At the TM level, a substitutional Fe impurity at the Mn site (Fe_Mn) in CaMnSe3Sr (space group Cmcm, no. 63) (1 in 6) (remark: not the ground state; doubtful: it includes the strain energy of another functional's geometry) shows a ΔE_sub of 0.71 eV. According to r2SCAN, a substitutional Au impurity at the Pb site (Au_Pb) (site 3 of 5) in CdPb5Se3Te3 (space group Pmm2, no. 25) (1 in 10) has a ΔE_sub of 1.69 eV. According to PBEsol+D3(BJ), a (100) slab of Cs2F5OSb (space group I4mm, no. 107) (9.5 Å film) has a calculated E_gap of 3.24 eV. According to HSE06, Al2PSb (space group I-42d, no. 122) has a cell volume per atom of 25.8 Å^3/atom. At the r2SCAN level, the (001) surface of Ni2AuCu8 (space group C2/m) (11.0 Å film) shows a density of states N(E) averaged over approximately E_F ± 0.2 eV of 0.449 states/eV per atom. According to r2SCAN, a neutral Au antisite on the Cu site (Au_Cu) in Au3CuPd2 (space group C2/m, no. 12) (36-atom cell) has a density of states N(E) averaged over approximately E_F ± 0.4 eV of 0.406 states/eV per atom. According to PBEsol, the (11-20) surface of Ga3Al2P4Sb (space group R3m) (3.9 Å film) has an electron affinity χ of 3.77 eV. According to MACE-MPA-0 (machine-learned potential), S2Zr (space group P21/m, no. 11) has a cell volume per atom of 20.9 Å^3/atom. According to HSE06, a substitutional Cu impurity at the Nb site (Cu_Nb) in wolframite-type NbO4Sc (space group P2/c, no. 13) (1 in 4) has a calculated largest eigenvalue gap in the neighborhood of the Fermi level of 3.096 eV and a calculated E_LUMO − E_HOMO of 1.490 eV. In experiments on undoped NbO4Sc (monoclinic wolframite-type, P2/c), the band gap is 4.8 eV (powder, UV-vis diffuse reflectance). According to r2SCAN, a neutral Al vacancy (V_Al) (site 1 of 2) in Al2InZr (space group I-4m2, no. 119) (36-atom cell) has an average outward relaxation of the first-neighbor shell around the defect of -0.009 angstrom and a maximum change in position of a host atom of 0.058 angstrom. At the AM05 level, a (110) slab of CrN5Ti2Zr2 (space group I4mm, no. 107) (8.7 Å film) (remark: not the ground state) shows a density of states N(E) averaged over approximately E_F ± 0.2 eV of 0.339 states/eV per atom, a spin polarization P close to the Fermi level of -9.88 % and a highest spin magnetic moment among all atomic sites of 3.202 μB. At the PBEsol level, Ge3Si6C (space group R3m) shows a softest optical mode frequency at q = 0 (negative if unstable) of 60.73 cm^-1.